Computed values

AlB2-type CrB2 (P6/mmm); r²SCAN (remark: doubtful); volume per atom 7.9 Å³/atom [measured: volume 7.82 Å³/atom (diffraction)]
alpha-quartz SiO2, (0001) biaxial strain, ε = -1%; GGA-PBEsol; theoretical electronic band gap 5.79 eV [measured: unstrained SiO2 (quartz, P3121): band gap 9.0 eV (approximate)]